Simulation summary

Ga2In2N3As (Pmm2), +3.6% equibiaxial strain in (010), other strain components zero / r2SCAN meta-GGA / density of states within about 0.2 eV of the Fermi energy: 0.100 states/eV per atom / strain energy: 33.99 meV atom⁻¹ / average in-plane stress (tensile positive): 8.801 GPa
Ca3PtAl3Sn2 (P-62m) / r2SCAN meta-GGA / lattice parameter a: 7.277 angstrom / unit-cell edge length c: 4.419 angstrom / density ρ: 5.192 g cm⁻³ / mean nearest-neighbour distance: 2.857 angstrom
Li6SbO5I (F-43m) / SevenNet-l3i5 (machine-learned potential) / heat of formation: -1.70 eV/atom
AuSrSb (P-6m2), uniaxial [11-20] strain of -1.6% / r2SCAN meta-GGA / density of states within about 0.2 eV of the Fermi energy: 0.159 states/eV per atom / strain energy: 2.462 meV atom⁻¹ / uniaxial stress (tension positive): -1.655 GPa
Ti3Ta3C2N4 (P3m1) / MACE-MPA-0 (machine-learned potential) / Voigt–Reuss–Hill shear modulus: 79.13 GPa / isotropic Young's modulus in the Voigt–Reuss–Hill (VRH) scheme: 217.8 GPa / elastic stiffness constant C11: 450.4 GPa / elastic stiffness constant C12: 228.2 GPa / elastic stiffness constant C13: 218.3 GPa / elastic stiffness constant C33: 419.8 GPa
NbZr2 (I4/mmm) / HSE06 hybrid DFT / volume per atom: 21.3 Å³ per atom
dicobalt nitride (Co2N) (Pnnm), [001]–[100] shear strain: +3.6% / GGA-PBEsol (remark: without LO-TO splitting) / highest phonon wavenumber at q = 0 (without LO–TO splitting): 637 1/cm
Zn2CaP2 (P-3m1), +3% equibiaxial strain in (0001), other strain components zero / TASK / calculated bandgap: 1.52 eV
Ti2Zr2C3 (R-3m) / PBEsol+DMFT / calculated bandgap: 0.00 eV
Co2LaB2 (I4/mmm), (001)-plane biaxial strain: -3% / GGA-PBEsol / volume per atom: 12.4 Å³ per atom
ordered Sn0.25Si0.75O2 (P-4) / SevenNet-l3i5+D3(BJ) (machine-learned potential) / volume per atom: 15.8 Å³ per atom
Ga2PtSrSi (I4mm) / HISS / density of states within about 0.2 eV of the Fermi energy: 0.323 states/eV per atom
In2BaO4 (I41/amd) / SevenNet-l3i5 (machine-learned potential) / lowest zone-center optical phonon frequency (negative if imaginary): 93.51 1/cm
beta-Cu2HgI4 (I-42m), +3% uniaxial strain along [001] / GFN1-xTB (tight binding) / lowest zone-center optical phonon frequency (negative if imaginary): 54.04 1/cm
cubic FeBaO3, (111)-plane biaxial strain: +2.4% / LAK / net magnetization: 0.83 μ_B/atom [experiment: unstrained FeBaO3 (cubic perovskite, Pm-3m): saturation moment per atom 0.7 μB (powder, in a saturating field, magnetisation)]
Cu5Nb (F-43m) / SCAN+rVV10 / volume per atom: 12.3 Å³ per atom